First-principles data

Formula  Symmetry  System  Theory  Remark  Result  experimental value
monoclinic ordered Hg<sub>0.5</sub>Cd<sub>0.5</sub>Te  No. 8  -  r2SCAN+rVV10 and r2SCAN  -  C<sub>46</sub> 4.6 GPa  -
Ba4Te3Se  Cmmm  holes  HSE06 + SOC  -  Seebeck coefficient S at T = 300 K and doping concentration 1e+18 cm⁻³ 476 uV/K; Seebeck coefficient S at T = 300 K and doping concentration 1e+19 cm⁻³ 285 uV/K; Seebeck coefficient S at T = 300 K and doping concentration 1e+20 cm⁻³ 122 uV/K; Seebeck coefficient S at T = 300 K and doping concentration 1e+21 cm⁻³ 40 uV/K  -
orthorhombic La<sub>4</sub>O<sub>4</sub>S<sub>3</sub>  No. 38  temperature: 600 K  r2SCAN meta-GGA  -  phonon frequency below which 50% of the heat is carried 54 cm^-1; phonon frequency below which 90% of the heat is carried 216 cm^-1  -
orthorhombic ZnInCrS<sub>4</sub>  No. 74  -  r2SCAN and PBEsol+U  -  highest polar longitudinal optical phonon frequency 378 cm^-1  -
monoclinic AgCuTiS<sub>3</sub>  No. 11  -  r2SCAN meta-GGA  has imaginary modes; without LO-TO splitting  highest phonon wavenumber at q = 0 (without LO–TO splitting) 365 cm^-1  -
scheelite-type AgTcO<sub>4</sub>  -  -  r2SCAN meta-GGA  -  mean atomic volume 13.5 Å³/atom  volume = 13.84 Å³/atom (100 K, diffraction)
ScTiIrO6  P-31c  -  r2SCAN meta-GGA  has imaginary modes; without LO-TO splitting  highest phonon wavenumber at q = 0 (without LO–TO splitting) 718 cm^-1  -
cubic YNi<sub>4</sub>In  No. 216  -  r2SCAN meta-GGA  -  dimensionless electron–phonon coupling (EPC) strength λ 0.21; relative contribution of the three lowest phonon branches to λ 21 %; T<sub>c</sub> 0.00 K; T<sub>c</sub> (anisotropic) 0.00 K; phonon-enhanced Sommerfeld coefficient 12 mJ/(K² mol of formula units); DOS at E<sub>F</sub> summed over both spin channels 0.68 per eV per atom  -
rhombohedral Zn<sub>2</sub>P<sub>2</sub>S<sub>6</sub>  No. 148  -  r2SCAN and r2SCAN+rVV10  -  high-frequency dielectric constant ε<sub>∞</sub> 6.08; ε<sub>ion</sub> 7.54; refractive index (RI) 2.47; birefringence δ 0.561; normal-incidence reflectance below the band gap 0.179; electronic polarizability 29.6 Å³ per formula unit  -
KSn2(PO4)3  R-3  at 600 K  r2SCAN meta-GGA  -  phonon frequency below which 50% of the heat is carried for a grain size of 100 nm 54 cm^-1; phonon frequency below which 90% of the heat is carried for a grain size of 100 nm 300 cm^-1  -
cubic Pb<sub>3</sub>SnTe<sub>4</sub>  No. 221  holes  r2SCAN + SOC  The undoped crystal's own electrons and holes change the coefficient by 10 μV/K or more up to 10¹⁹ per cm³ at 300 K, up to 10²⁰ at 600 K and up to 10²⁰ at 900 K, and the second set's often at heavier doping and lower temperature too. Those values, of which some even have their sign reversed, hang on the overlap, and on giving electrons and holes the same relaxation time. r2SCAN can close a real gap. HSE06 gives these bands no gap  Seebeck coefficient S at T = 600 K and doping concentration 1e+18 cm⁻³ -26 uV/K; Seebeck coefficient S at T = 600 K and doping concentration 1e+19 cm⁻³ 11 uV/K; Seebeck coefficient S at T = 600 K and doping concentration 1e+20 cm⁻³ 148 uV/K; Seebeck coefficient S at T = 600 K and doping concentration 1e+21 cm⁻³ 78 uV/K  -
PtGeSe4  C2/m  at 300 K  r2SCAN+rVV10  -  median mean free path Λ of thermal energy carriers 65 nm; median v<sub>g</sub> (heat carriers) 2.3 km/s; median τ<sub>ph</sub> (heat carriers) 23 ps  -